First-principles data

Compound  Space group  Method  Result  observed
Pb3Te2I2  C2/m  r2SCAN shifted to the HSE06 gap with spin–orbit coupling  long-wavelength index of refraction 3.72; electronic contribution to the dielectric constant 13.9; RI at 589 nm 4.44; birefringence in the long-wavelength limit 0.843; birefringence at a wavelength of 589 nm 0.480; lowest photon energy with direct absorption coefficient α_dir ≥ 1 μm⁻¹ 0.86 eV  -
Cu2PO4F  C2/c  r2SCAN shifted to the HSE06 gap  long-wavelength index of refraction 1.81; electronic contribution to the dielectric constant 3.27; RI at 589 nm 1.85; birefringence in the long-wavelength limit 0.042; birefringence at a wavelength of 589 nm 0.050; Abbe number (νd) 24  -
Fe3(SO4)4·2H2O  P21/c  r2SCAN+U shifted to the HSE06 gap  long-wavelength index of refraction 1.81; electronic contribution to the dielectric constant 3.26; RI at 589 nm 1.82; birefringence in the long-wavelength limit 0.025; birefringence at a wavelength of 589 nm 0.141; lowest photon energy with direct absorption coefficient α_dir ≥ 1 μm⁻¹ 1.09 eV  -
CuAs2O6  C2/c  r2SCAN shifted to the HSE06 gap  long-wavelength index of refraction 1.78; electronic contribution to the dielectric constant 3.17; RI at 589 nm 1.81; birefringence in the long-wavelength limit 0.068; birefringence at a wavelength of 589 nm 0.074; Abbe number (νd) 34  -
AlNb(PO4)2(SO4)  Cc  r2SCAN shifted to the HSE06 gap  long-wavelength index of refraction 1.72; electronic contribution to the dielectric constant 2.95; RI at 589 nm 1.75; birefringence in the long-wavelength limit 0.049; birefringence at a wavelength of 589 nm 0.058; Abbe number (νd) 28  -
Ba2Ag2ThSe5  C2/m  r2SCAN+rVV10 shifted to the HSE06 gap  long-wavelength index of refraction 2.56; electronic contribution to the dielectric constant 6.56; RI at 589 nm 2.79; birefringence in the long-wavelength limit 0.065; birefringence at a wavelength of 589 nm 0.103; lowest photon energy with direct absorption coefficient α_dir ≥ 1 μm⁻¹ 1.99 eV  -
LiCrZrS4  Imma  r2SCAN shifted to the HSE06 gap  long-wavelength index of refraction 2.72; electronic contribution to the dielectric constant 7.37; RI at 589 nm 3.20; birefringence in the long-wavelength limit 0.062; birefringence at a wavelength of 589 nm 0.195; lowest photon energy with direct absorption coefficient α_dir ≥ 1 μm⁻¹ 1.96 eV  -
Hg2BaRb2Se4  C2/m  r2SCAN+rVV10 shifted to the HSE06 gap  long-wavelength index of refraction 2.41; electronic contribution to the dielectric constant 5.80; RI at 589 nm 2.78; birefringence in the long-wavelength limit 0.170; birefringence at a wavelength of 589 nm 0.397; lowest photon energy with direct absorption coefficient α_dir ≥ 1 μm⁻¹ 1.75 eV  -
PbN2Br2  C2/m  r2SCAN shifted to the HSE06 gap with spin–orbit coupling  long-wavelength index of refraction 1.97; electronic contribution to the dielectric constant 3.89; RI at 589 nm 2.08; birefringence in the long-wavelength limit 0.120; birefringence at a wavelength of 589 nm 0.144; Abbe number (νd) 12  -
MnNdO4  I41/amd  r2SCAN+U shifted to the HSE06 gap  long-wavelength index of refraction 2.06; electronic contribution to the dielectric constant 4.26; RI at 589 nm 2.14; birefringence in the long-wavelength limit 0.178; birefringence at a wavelength of 589 nm 0.202; Abbe number (νd) 18  -
ZnSe  R3m  r2SCAN shifted to the HSE06 gap  long-wavelength index of refraction 2.45; electronic contribution to the dielectric constant 6.02; RI at 589 nm 2.62; birefringence in the long-wavelength limit 0.009; birefringence at a wavelength of 589 nm 0.008; lowest photon energy with direct absorption coefficient α_dir ≥ 1 μm⁻¹ 2.48 eV  ZnSe (F-43m): refractive index = 2.44 (at 2300 nm); ZnSe (zinc blende, F-43m): electronic permittivity = 5.75
C17H15N3OS  P-1  r2SCAN+rVV10 shifted to the HSE06 gap  long-wavelength index of refraction 1.94; electronic contribution to the dielectric constant 3.75; RI at 589 nm 2.07; birefringence in the long-wavelength limit 0.669; birefringence at a wavelength of 589 nm 0.890; lowest photon energy with direct absorption coefficient α_dir ≥ 1 μm⁻¹ 2.80 eV  -
SnUTl2Se4  P2/m  r2SCAN+rVV10 shifted to the HSE06 gap  long-wavelength index of refraction 3.10; electronic contribution to the dielectric constant 9.64; RI at 589 nm 3.62; birefringence in the long-wavelength limit 0.118; birefringence at a wavelength of 589 nm 0.557; lowest photon energy with direct absorption coefficient α_dir ≥ 1 μm⁻¹ 1.66 eV  -
HgThF6  Fm-3m  r2SCAN shifted to the HSE06 gap with spin–orbit coupling  long-wavelength index of refraction 1.43; electronic contribution to the dielectric constant 2.05; RI at 589 nm 1.44; Abbe number (νd) 56; lowest photon energy with direct absorption coefficient α_dir ≥ 1 μm⁻¹ 6.04 eV; calculated absorption onset energy minus bandgap 0.63 eV  -
HgIn2UI6  P1  r2SCAN+U shifted to the HSE06 gap  long-wavelength index of refraction 2.26; electronic contribution to the dielectric constant 5.10; RI at 589 nm 2.45; birefringence in the long-wavelength limit 0.089; birefringence at a wavelength of 589 nm 0.146; lowest photon energy with direct absorption coefficient α_dir ≥ 1 μm⁻¹ 1.72 eV  -
C8H7N3O3  Cc  r2SCAN+rVV10 shifted to the HSE06 gap  long-wavelength index of refraction 1.96; electronic contribution to the dielectric constant 3.84; RI at 589 nm 2.14; birefringence in the long-wavelength limit 0.315; birefringence at a wavelength of 589 nm 0.423; Abbe number (νd) 5.2  -
C8H14ClN3O4S  P21  r2SCAN+rVV10 shifted to the HSE06 gap  long-wavelength index of refraction 1.71; electronic contribution to the dielectric constant 2.91; RI at 589 nm 1.74; birefringence in the long-wavelength limit 0.040; birefringence at a wavelength of 589 nm 0.031; Abbe number (νd) 30  -
ReCs3F8  P63mc  r2SCAN shifted to the HSE06 gap  long-wavelength index of refraction 1.55; electronic contribution to the dielectric constant 2.40; RI at 589 nm 1.56; birefringence in the long-wavelength limit 0.011; birefringence at a wavelength of 589 nm 0.011; Abbe number (νd) 67  -
ReThRbN4  P21/m  r2SCAN shifted to the HSE06 gap  long-wavelength index of refraction 2.23; electronic contribution to the dielectric constant 4.97; RI at 589 nm 2.34; birefringence in the long-wavelength limit 0.314; birefringence at a wavelength of 589 nm 0.385; Abbe number (νd) 14  -
Al2SrTe2Se2  Cccm  r2SCAN+rVV10 shifted to the HSE06 gap  long-wavelength index of refraction 2.42; electronic contribution to the dielectric constant 5.84; RI at 589 nm 2.56; birefringence in the long-wavelength limit 0.214; birefringence at a wavelength of 589 nm 0.270; Abbe number (νd) 13  -
LiBaTaS4  P21/m  r2SCAN+rVV10 shifted to the HSE06 gap  long-wavelength index of refraction 2.30; electronic contribution to the dielectric constant 5.31; RI at 589 nm 2.45; birefringence in the long-wavelength limit 0.096; birefringence at a wavelength of 589 nm 0.125; Abbe number (νd) 12  -
monoclinic TlGaSe2  C2/c  r2SCAN+rVV10 shifted to the HSE06 gap  long-wavelength index of refraction 2.75; electronic contribution to the dielectric constant 7.56; RI at 589 nm 3.07; birefringence in the long-wavelength limit 0.126; birefringence at a wavelength of 589 nm 0.239; lowest photon energy with direct absorption coefficient α_dir ≥ 1 μm⁻¹ 2.24 eV  refractive index = 2.9 (single crystal, at 633 nm, light polarisation listed as parallel, [001] acoustic wave), electronic permittivity = 7.84 (in the basal plane, 300 K, Wemple-DiDomenico fit to the visible and near-infrared index)
ordered Na0.2Li0.8Cl  C2/m  r2SCAN shifted to the HSE06 gap  long-wavelength index of refraction 1.68; electronic contribution to the dielectric constant 2.82; RI at 589 nm 1.70; birefringence in the long-wavelength limit 0.001; birefringence at a wavelength of 589 nm 0.001; Abbe number (νd) 51  -
CoBa2LiH6  P-3m1  r2SCAN shifted to the HSE06 gap  long-wavelength index of refraction 2.41; electronic contribution to the dielectric constant 5.81; RI at 589 nm 2.79; birefringence in the long-wavelength limit 0.060; birefringence at a wavelength of 589 nm 0.107; lowest photon energy with direct absorption coefficient α_dir ≥ 1 μm⁻¹ 1.85 eV  -
K2CoP4O12  Cc  r2SCAN+U shifted to the HSE06 gap  long-wavelength index of refraction 1.57; electronic contribution to the dielectric constant 2.47; RI at 589 nm 1.58; birefringence in the long-wavelength limit 0.018; birefringence at a wavelength of 589 nm 0.019; Abbe number (νd) 76  -
C11H11N3S2  P-1  r2SCAN+rVV10 shifted to the HSE06 gap  long-wavelength index of refraction 1.90; electronic contribution to the dielectric constant 3.59; RI at 589 nm 1.97; birefringence in the long-wavelength limit 0.383; birefringence at a wavelength of 589 nm 0.456; Abbe number (νd) 15  -
YTlNa2Br6  R3  r2SCAN shifted to the HSE06 gap with spin–orbit coupling  long-wavelength index of refraction 1.85; electronic contribution to the dielectric constant 3.42; RI at 589 nm 1.90; birefringence in the long-wavelength limit 0.014; birefringence at a wavelength of 589 nm 0.015; Abbe number (νd) 22  -
RhAsTe  P213  r2SCAN shifted to the HSE06 gap  long-wavelength index of refraction 4.46; electronic contribution to the dielectric constant 19.9; RI at 589 nm 5.86; lowest photon energy with direct absorption coefficient α_dir ≥ 1 μm⁻¹ 1.38 eV; calculated absorption onset energy minus bandgap 0.36 eV; lowest photon energy with direct absorption coefficient α_dir ≥ 10 μm⁻¹ 1.60 eV  -
Y2TbRb3S6  C2/m  r2SCAN+rVV10 shifted to the HSE06 gap  long-wavelength index of refraction 2.14; electronic contribution to the dielectric constant 4.58; RI at 589 nm 2.24; birefringence in the long-wavelength limit 0.082; birefringence at a wavelength of 589 nm 0.102; Abbe number (νd) 16  -
InLiTeS  Cc  r2SCAN+rVV10 shifted to the HSE06 gap  long-wavelength index of refraction 2.42; electronic contribution to the dielectric constant 5.87; RI at 589 nm 2.64; birefringence in the long-wavelength limit 0.030; birefringence at a wavelength of 589 nm 0.060; lowest photon energy with direct absorption coefficient α_dir ≥ 1 μm⁻¹ 2.48 eV  -
CaLa2FeO6  P-1  r2SCAN+U shifted to the HSE06 gap  long-wavelength index of refraction 2.20; electronic contribution to the dielectric constant 4.85; RI at 589 nm 2.28; birefringence in the long-wavelength limit 0.055; birefringence at a wavelength of 589 nm 0.058; Abbe number (νd) 19  -
PbMgC2O6  R-3  r2SCAN shifted to the HSE06 gap with spin–orbit coupling  long-wavelength index of refraction 1.84; electronic contribution to the dielectric constant 3.39; RI at 589 nm 1.88; birefringence in the long-wavelength limit 0.189; birefringence at a wavelength of 589 nm 0.202; Abbe number (νd) 32  -